Simulation summary

HfNbTe in P4/nmm, wavelength: 633, thickness: 10; r2SCAN; minimum plasma energy over polarizations 1.25 eV; power reflection coefficient at 633 nm 49 %; −Re(ε)/Im(ε) at a wavelength of 633 nm 0.00; L* value 74; a* value -1; b* value 4
NaHg2ScO4 in P2/m; r2SCAN; total magnetic moment per atom 0.00 μB per atom
RbBr₃ in R3̄m; DD-r2SCANH with spin-orbit coupling; calculated band-gap energy 3.89 eV
Li₃C in R3̄m; r2SCAN; cell volume per atom 11.8 Å^3/atom
half-Heusler MgAuSn, wavelength: 633, thickness: 10; PBEsol; minimum plasma energy over polarizations 6.63 eV; second-largest principal plasma energy ħω_p as a fraction of the largest 1; width of the hyperbolic energy window 0.00 eV; reflectivity difference ΔR between polarisations at λ = 633 nm 0 points
AgAuF₄ in C2/m; r2SCAN+rVV10; orientation-averaged dn/dp 44.30 10⁻³ per GPa; stress-optical constant C_max 181.3 per TPa; maximum acousto-optical figure of merit n⁶p²/(ρv³) for longitudinal sound waves 485.58 10⁻¹⁵ s³/kg; Brillouin figure (n⁷p²/ρv)_max 7920.4 10⁻⁹ m² s/kg
Li2CaSiO4 in Pmn21; HSE06; calculated minimum direct energy gap 7.09 eV
ZnNi(CN)4 in Cccm; r2SCAN; electronic part of the relative permittivity (ε_el) 2.81; lowest zone-centre optical mode frequency 17 cm⁻¹; ω_max(Γ) with LO–TO splitting 2262 cm⁻¹
CsY₃Zn₄Te₂ in R3̄m; r2SCAN; total magnetic moment per atom 0.00 μB per atom
CrB-type ThPt; anisotropic Eliashberg theory in PBEsol; T_c obtained by solving the anisotropic Eliashberg equations 0.0 K [measured: superconducting temperature 0.44 K (B_f)]
LuAgSe2 in P-421m; r2SCAN, averaged at 300 K; avg. m_h* 0.56 m0
B2 ScMg in Pm3̄m; PBEsol; cell volume per atom 22.6 Å^3/atom
ordered Sn₀.₅Ge₀.₅F₂ in P2₁; r2SCAN+rVV10; cell volume per atom 16.0 Å^3/atom
AlPS₄ in I222; r2SCAN+rVV10; mass per unit volume 2.11 g/cm3; energy above the convex hull of competing phases 10 meV/atom; E_coh per atom 3.94 eV/atom
CaCu₂As₂ in I4/mmm; r2SCAN; mass per unit volume 5.91 g/cm3; energy above the convex hull of competing phases 28 meV/atom; E_coh per atom 3.68 eV/atom; N(E_F) 0.34 per eV per atom
PbS in Cmcm; r2SCAN; optical dielectric constant calculated with r2SCAN 12.10 [measured: PbS (NaCl type, Fm-3m): electronic permittivity 18.4 (77 K)]
ZnSc₂S₄ in Fd3̄m; r2SCAN; electronic part of the relative permittivity (ε_el) 6.84
CsPb₂F₅ in I4/mmm; HSE06; calculated minimum direct energy gap 4.77 eV
NaAgPo6 in Pm-3m; r2SCAN+rVV10; total magnetic moment per atom 0.00 μB per atom
Tl₂ScGa₃O₉ in P6₃cm, temperature: 300; Boltzmann equation in PET-MAD, on a structure that the potential relaxed and DFT didn't; Tr(κ_L)/3 at room temperature (BTE, ML interatomic potential) 7.27 W/m·K; phonon thermal conductivity in the direction of highest conductivity at room temperature from Boltzmann transport calculations with an ML potential 8.76 W/m·K; smallest principal value of the MLIP-based BTE lattice thermal conductivity tensor at room temperature 6.53 W/m·K; MLIP-based Boltzmann-transport lattice thermal conductivity anisotropy (highest/lowest direction) at room temperature 1.34; average isotopically pure lattice thermal conductivity at room temperature (BTE, machine-learning potential) 7.36 W/m·K; MLIP-predicted mean relative line width of the phonon modes at room temperature from the Peierls-Boltzmann equation 2.0 %
Y₄NiCu₃Si₄ in P6₃/mmc; r2SCAN; enthalpy of formation -0.76 eV/atom
WSF₄ in I4mm; r2SCAN+rVV10; cell volume per atom 17.7 Å^3/atom [measured: WSF4 (Pca21): volume 18.40 Å³/atom (diffraction)]
K3Au3As2 in R-3m; r2SCAN+rVV10; hot-electron cooling rate −dE/dt from polar LO-phonon emission 0.359 eV/ps; polar optical phonon (POP) emission time τ_em for hot electrons 22.0 fs; hot-electron effective mass 0.281 m0; Fröhlich cooling rate of a hot hole 0.530 eV/ps; hot-hole polar optical phonon emission time 14.8 fs; hot-hole effective mass m_h* 0.762 m0
LiTbW₂O₈ in P1; r2SCAN; B_0 76 GPa